First-principles data

crystal	symmetry	system	method	remark	volume [Å³ per atom]	experimental value
Ti4TaV3Mn2	#38	uniaxial strain ε = +3% along [100]	r2SCAN+SOC	-	15	-
HfZrPtSe6	#8	-	r2SCAN+rVV10	-	24	-
RhSn	#194	-	r2SCAN meta-GGA	-	19	RhSn (P213): volume = 16.90 Å³/atom (diffraction)
MgLa2	#15	-	DFT (PBEsol)	-	30	-
Cd2Zn2STe3	#6	-	DFT (PBEsol)	doubtful: two programs disagree under PBEsol	29	-
platinum silicide	#129	-	DFT-LDA	-	14	PtSi (Pnma): volume = 14.79 Å³/atom (diffraction)
Cd2Pb2AsP2Sb	#5	-	HSE03	-	30	-
TiVB4	#71	-	DFT (PBEsol)	-	8	-
InGa2P3	#156	ε_biax = +0.8% in the (0001) plane	DFT-LDA	-	22	-
Pt3Ga	#166	-	DFT (PBEsol)	-	15	Pt3Ga (P4/mbm): volume = 14.76 Å³/atom (diffraction)
RuGa2Al6	#189	-	DFT (PBEsol)	-	16	-
BaMgAsBr	#129	ε_biax = +2% in the (110) plane	DFT (PBEsol)	-	29	-
InGaAlSb3	#20	-	DFT (PBEsol)	-	31	-
MgSc2Co2	Immm	at 1.5 GPa	PET-OMat-S (machine-learned potential)	-	17	-
rock-salt indium(III) nitride	#225	ε_biax = -2.4% in the (110) plane	optB88-vdW	-	13	unstrained InN (P63mc): volume = 15.39 Å³/atom (diffraction)
chalcopyrite ZnSnN2	I-42d	-	r2SCAN meta-GGA	-	14	-